Formula, Symmetry, System, Method, Formation energy from the elements [eV per atom], measured
VPt3, Pm-3m, -, GGA-PBE, -0.4, VPt3 (I4/mmm): formation enthalpy = -110 kJ/mol (direct synthesis calorimetry at 1473 K)
KTl, "R3̄, rhombohedral", spin-restricted, r²SCAN, -0.1, KTl (Cmce): formation enthalpy = -13.5 kcal/mol (298 K)